Calculated properties

| Crystal | Symmetry | System | observed | Theory | Remark | Result |
|---|---|---|---|---|---|---|
| YAlGe | I41md | on the lattice of LaAlGe | - | GGA-PBE | doubtful | electronic DOS in a window of about ±0.2 eV centered on the Fermi energy 0.222 states/eV per atom |
| lithium arsenide (Li₃As) | Fm3̄m | - | Li3As (P63/mmc): volume = 16.27 Å³/atom (diffraction) | GGA-PBEsol | - | mean atomic volume 14.3 Å³ per atom |